When MoCrC2 (space group R-3m) is calculated with LDA, the magnetic moment is 0.4 μB/atom.

We ran LDA on BiAlAg6 (space group Pmm2) and found that its density of states within about 0.2 eV of the Fermi level is 0.287 states/eV per atom.

We ran MACE-MPA-0 (machine-learned potential) on Ni2GeSi (space group Pmn21) and found that its volume is 13 Å³/atom.

We ran PBEsol on AlAgCs2F6 (space group Fm-3m) and found that its electron effective mass is 0.52 m_e.

When FeS (iron(II) sulfide) (space group P63/mmc) is calculated with PBEsol, the volume is 12 Å³/atom. When FeS (P63/mmc) is measured, the volume is 14.47 Å³/atom (diffraction).

We ran PET-MAD-S 1.6 (machine-learned potential) on TaTiSi2 (space group Pmmm) (constrained to the TiVSi2 lattice) (remark: without LO-TO splitting) and found that its highest zone-center phonon is 438 cm-1.

We ran PBEsol on AuCuSn2 (space group P-3m1) (-3.6% uniaxial strain along [0001], other dimensions held) and found that its mean distance to the nearest neighbour is 2.611 Å, its shortest distance from Sn to its first shell of neighbours is 2.701 Å and its longest distance from Sn to its first shell of neighbours is 2.802 Å.

We ran BLYP on alpha-cristobalite gallium phosphate (remark: doubtful: it includes the strain energy of another functional's geometry) and found that its formation energy is -2.1 eV/atom. Measurements on GaPO4 (trigonal, P3121) find a formation enthalpy of -1413 kJ/mol.

We ran HSE06@PBE on ZrHfO4 (space group P2/c) and found that its computed smallest direct gap is 6.089 eV.

When GdGa2AlO6 (space group Cm) is calculated with PBEsol, the electron effective mass is 0.31 m_e.

We ran PBEsol on Li3PS4 (lithium thiophosphate) (space group I-42m) (-2% strain applied along the [110] axis) and found that its lattice constant a is 5.493 Å, its lattice constant c is 10.10 Å, its density is 1.961 g/cm³, its mean distance to the nearest neighbour is 2.188 Å, its shortest distance from P to its first shell of neighbours is 2.053 Å and its longest distance from P to its first shell of neighbours is 2.054 Å.

We ran PBEsol on Pt8Ge3Si5 (space group Pm) and found that its density of states within about 0.4 eV of the Fermi level is 0.254 states/eV per atom.